DFT results

| Crystal | Space group | Case | Functional | Result | expt. |
|---|---|---|---|---|---|
| B2GeO6Sr | Pa-3, No. 205 | spin-restricted | r2SCAN | V/N 10.1 A^3/atom | - |
| Be3OsV3 | P6mm, No. 183 | - | PBE | V/N 11.3 A^3/atom | - |
| Hf4O13Ta2 | P1, No. 1 | - | HSE06 | calculated band gap 5.08 eV | - |
| Rb2LiScSb2 | P-4m2 | - | HSE06 | calculated lowest direct bandgap 2.17 eV | - |
| NaO6RuSr3 | R-3c, No. 167 | - | r2SCAN | V/N 14.0 A^3/atom | volume 13.94 Å³/atom (diffraction) |
| IrSbS | Pca21 | - | vdW-DF3-opt2 | formation energy from the elements -0.50 eV per atom | - |
| Cu3LiSe4Ti | P-43m, No. 215 | - | PBE | calculated band gap 1.27 eV | band gap 1.86 eV (powder, diffuse reflectance) |
| CaLaF5 | I-4m2 | - | r2SCAN | total magnetic moment per atom 0.00 μ_B/atom | - |
| 2H-copper aluminum dioxide | - | - | r2SCANh | calculated lowest direct bandgap 3.63 eV; ρ 5.17 g/cm3; energy relative to the most stable decomposition products -34 meV per atom | CuAlO2 (delafossite, R-3m): density 5.06 g/cm³ |
| HfN2Zn | P3m1, No. 156 | - | HSE06 | calculated band gap 3.37 eV | - |
| Co3Ge2Zn | P6/mmm, No. 191 | - | r2SCAN | total magnetic moment per atom 0.00 μ_B/atom | - |
| RhSi (rhodium monosilicide) | P2_1/c, No. 14 | - | the RPA on formation and cohesion (on PBEsol's orbitals) | cohesive energy E_coh from ACFDT-RPA 5.65 eV per atom; formation energy E_f at the RPA level -0.77 eV per atom | RhSi (P213): formation enthalpy -122.17 kJ/mol |
| Fe3Mo2Nb2 | P6/mmm, No. 191 | - | PBE | formation energy from the elements -0.10 eV per atom | - |
| Ba2BiPb5 | I4/mmm, No. 139 | - | r2SCAN | V/N 33.6 A^3/atom | - |
| La2O2S3Sn | Pnma, No. 62 | - | r2SCAN | V/N 20.8 A^3/atom | - |
| FeCrBr4 | Fdd2 | - | r2SCAN+U+rVV10 | largest local moment 3.61 Bohr magnetons; saturation magnetisation μ_0M_s 0.00 T; energy advantage of parallel spin alignment over the best alternative arrangement -17 meV per magnetic atom | - |